Computed values

Calculations on cubic MoCoZn (space group F4̄3m) with r²SCAN yield a heat of formation of 0.33 eV atom⁻¹. With r2SCAN+rVV10, we obtain for Mn3O2(TeO3)2 (space group C2) a heat of formation of -1.63 eV atom⁻¹. With r²SCAN, we obtain for orthorhombic ordered TiGe₀.₅Si₁.₅ (space group Pmma) a heat of formation of -0.51 eV atom⁻¹. With GGA-PBEsol, we obtain for rhombohedral Ac₃MgIr (space group R3m) a heat of formation of -0.32 eV atom⁻¹. Calculations on V4C2H (space group P-3m1) with r²SCAN yield a heat of formation of -0.52 eV atom⁻¹. With r2SCAN+rVV10, we obtain for hexagonal NaCaSb (space group P6̄2m) a heat of formation of -0.96 eV atom⁻¹. With r²SCAN, we obtain for BiAuTe (space group P213) a heat of formation of -0.08 eV atom⁻¹. In the lab, Zn2(AsO4)(OH) (Pnnm) shows a formation enthalpy of -1402 kJ/mol (powder, 298.15 K, acid-solution calorimetry in 5 N HCl). Calculations on paradamite (Zn₂(AsO₄)(OH)) with r²SCAN yield a heat of formation of -1.49 eV atom⁻¹. Calculations on cubic Cs₉PTe₃ (space group Pm3̄m) with r2SCAN+rVV10 yield a heat of formation of -0.97 eV atom⁻¹. Calculations on Mg15Pt16 (space group P4/mmm) (no spin) with r²SCAN yield a heat of formation of -0.85 eV atom⁻¹. With r²SCAN, we obtain for Hf2Zr7InC8Sb (space group P-6m2) a heat of formation of -0.94 eV atom⁻¹. With r²SCAN, we obtain for rhombohedral RbHfAsSe (space group R3m) a heat of formation of -1.25 eV atom⁻¹. Calculations on trigonal AlSiO₃ (space group P3̄1m) with r²SCAN yield a heat of formation of -2.94 eV atom⁻¹. With r2SCAN+rVV10, we obtain for hexagonal CsMnSe₂ (space group P6₂22) a heat of formation of -1.05 eV atom⁻¹. Calculations on monoclinic BaY₂F₈ (space group C2/m) with r2SCAN+rVV10 yield a heat of formation of -4.48 eV atom⁻¹. With r2SCAN+rVV10, we obtain for triclinic TeSe₃O (space group P1) a heat of formation of -0.23 eV atom⁻¹. Calculations on triclinic KZn₈GaAl₁₀S₂₄ (space group P1) with HSE yield a heat of formation of -1.12 eV atom⁻¹. Calculations on triclinic Ba₃CaAs₂F₂ (space group P1̄) with HSE06+D3 yield a heat of formation of -2.36 eV atom⁻¹. With r²SCAN, we obtain for rhombohedral AcHfN₂ (space group R3̄m) a heat of formation of -1.56 eV atom⁻¹. Calculations on tetragonal Mg₇Cd₈Zn₁₆SnTe₃₂ (space group P4̄2m) with HSEsol yield a heat of formation of -0.62 eV atom⁻¹. With r²SCAN, we obtain for monoclinic ScTiCo₂Si₂ (space group P2₁/m) a heat of formation of -0.76 eV atom⁻¹. Calculations on monoclinic Bi₁₆MoSb₁₅Te₄₈ (space group Cm) with r2SCAN+rVV10 yield a heat of formation of -0.20 eV atom⁻¹. With HSE06+D3, we obtain for CdAlSbS (space group R3m) a heat of formation of -0.51 eV atom⁻¹. With r²SCAN, we obtain for K2Ca2(SO4)3 (space group P212121) a heat of formation of -2.26 eV atom⁻¹.